Simulation summary

With r2SCAN+D3, we obtain for VMoO5 in P4/n (remark: D3 may have made this false) an a of 6.549 Å and a unit-cell edge length c of 4.219 Å. As measured, VMoO5 (P4/n) has a = 6.608 Å.
With PBE0, we obtain for orthorhombic Sn₃CdCs₂Se₈ in P2₁2₁2₁ a calculated minimum direct band gap of 3.02 eV. When it is measured, the band gap is 2.16 eV (orthorhombic).
With DFT (r2SCAN), we obtain for monoclinic NaH₃Se₂O₆ in P2₁/c a binding energy per atom relative to free atoms of 3.59 eV atom⁻¹.
With RPBE, we obtain for GaMo4S8 in F-43m an atomic volume of 18.7 Å³/atom. When it is measured, the volume is 17.77 Å³/atom (diffraction).
Calculations on PbCuAsS3 in Pmn21 with DFT-PBE yield an a of 7.701 Å, a cell length b of 8.214 Å and a unit-cell edge length c of 9.066 Å. Experimentally, it has a = 7.634, b = 8.076, c = 8.737 Å (diffraction, on the paper's own axes).
With vdW-DF3-opt2, we obtain for tetragonal TmPO₄ in I4₁/amd (remark: without LO-TO splitting) a highest phonon wavenumber at q = 0 (without LO–TO splitting) of 1038 cm-1. As measured, TmPO4 (I41/amd) has a highest zone-centre phonon of 1061 cm⁻¹ (295 K, micro-Raman).
Calculations on α-BeCl₂ with DFT-PBEsol yield an a of 5.710 Å, a cell length b of 10.470 Å and a unit-cell edge length c of 5.199 Å. Experiment gives BeCl2 (Ibam) a = 5.285, b = 9.807, c = 5.227 Å (diffraction, on the paper's own axes).
Calculations on hcp Dy in P63/mmc with AM05 yield a compressional wave velocity v_p of 2.92 km s⁻¹, a S-wave velocity V_S of 1.71 km s⁻¹ and a Debye temperature (Θ_D) of 181 K. Measurements on it find a longitudinal speed of sound of 2.96 km/s (298 K), a transverse speed of sound of 1.733 km/s (293 K) and a Debye temperature of 158 K (298 K, calorimetric).
Calculations on NaMnF3 in Pnma with r2SCAN+rVV10 yield an atomic volume of 12.4 Å³/atom. Experimentally, it has a volume of 12.76 Å³/atom (diffraction).
With DFT (r2SCAN), we obtain for NiNb2O6 in Pbcn a Ni spin moment of 1.64 Bohr magnetons.
Calculations on antifluorite K₂Te with PBE+D3 yield a formation energy per atom of -1.02 eV atom⁻¹.
With PET-OMat, Reuss's bound at 300 K, on a structure that the potential relaxed and DFT didn't, we obtain for CaGeO3 perovskite in Pnma a compression modulus of 154 GPa. Measurements on it find a bulk modulus of 194 GPa (orthorhombic perovskite, single crystal, high-pressure single-crystal X-ray diffraction).
With DFT-PBEsol, we obtain for trigonal Bi₄GeTe₇ in P3̄m1 a formation energy per atom of -0.20 eV atom⁻¹. Measurements on Bi4GeTe7 (P-3m1) find a formation enthalpy of -231.7 kJ/mol (298 K, EMF).
Calculations on IrSi3 in P63mc with DFT (r2SCAN) yield an atomic volume of 15.4 Å³/atom. Experimentally, it has a volume of 13.57 Å³/atom (diffraction).
Calculations on tetragonal MoBaO₄ with LAK yield a compression modulus of 68 GPa. When it is measured, the bulk modulus is 56 GPa (scheelite, high-pressure synchrotron powder X-ray diffraction).
With HSE06+D3, we obtain for triclinic KSbSe₂ in P1̄ a formation energy per atom of -0.79 eV atom⁻¹.
With r2SCAN+D3, we obtain for rhombohedral Tl₃AsSe₃ in R3m a compression modulus of 23 GPa.
Calculations on tetragonal spinel NbZnLiO₄ with revPBE yield a clamped-ion dielectric permittivity ε(∞) of 4.46.
With DFT (r2SCAN), we obtain for EuIr2Si2 in I4/mmm an atomic volume of 17.1 Å³/atom. Experimentally, it has a volume of 16.78 Å³/atom (diffraction).
With r2SCAN+rVV10 with independent particles and HSE06's gap, where absorption reaches 1 per μm, we obtain for orthorhombic SnCsI₃ in Pnma (on the r2SCAN+rVV10 structure) (remark: it relaxed far from the starting structure) a calculated E_g^opt of 1.12 eV.
With AM05, we obtain for Nb2SnC MAX phase in P63/mmc a c33 of 278 GPa, a c44 of 110 GPa and a c66 of 88.0 GPa.
With HSEsol, we obtain for alpha-MgH2 in P42/mnm a formation energy per atom of -0.25 eV atom⁻¹. As measured, it has a formation enthalpy of -75.3 kJ/mol (rutile).
Calculations on spinel MnCr2S4 in Fd-3m with HSEsol yield a magnetic moment per atom of 1.57 μB/atom. Experimentally, it has a saturation moment per atom of 0.181 μB (spinel, 4.2 K, at 10 kOe).
Calculations on alpha-TeO₂ in P4₁2₁2 (on the r2SCAN structure) with G₀W₀@r2SCAN yield a calculated band gap of 4.61 eV. Measurements on it find an optical gap of 3.5 eV.
Calculations on tetragonal Tl₂TeBr₆ in P4/mnc with r2SCAN, corrected for spin-orbit coupling yield a formation energy per atom of -0.65 eV atom⁻¹.
With vdW-DF2, we obtain for cubic Sc2O3 in Ia-3 an a of 10.018 Å. Experimentally, it has a = 9.845 Å (cubic).
With PBE+D3, we obtain for monoclinic BiRbGeS₄ in P2₁/c a formation energy per atom of -0.70 eV atom⁻¹.
Calculations on rock-salt EuSe in Fm-3m with r2SCANh yield a magnetic moment per atom of 3.50 μB/atom. Experiment gives it a saturation moment per atom of 3.35 μB (NaCl type, 0 K, ferromagnetic state in applied field).
With PBE0, we obtain for Sn2Ta2O7 in Fd-3m a formation energy per atom of -2.23 eV atom⁻¹.
With DFT-PBE, we obtain for triclinic K₂Mn(SO₄)₂·2H₂O in P1̄ an atomic volume of 12.6 Å³/atom. Measurements on it find a volume of 11.94 Å³/atom (diffraction).
Calculations on cubic CoP₃ in Im3̄ with revPBE+D3 yield a compression modulus of 170 GPa. As measured, it has a bulk modulus of 152 GPa (skutterudite).
With BEEF-vdW, with its ensemble's spread, we obtain for monoclinic AuSe in C2/m a formation energy per atom of -0.10 eV atom⁻¹. In experiments on it, the formation enthalpy is -9.008 kJ/mol.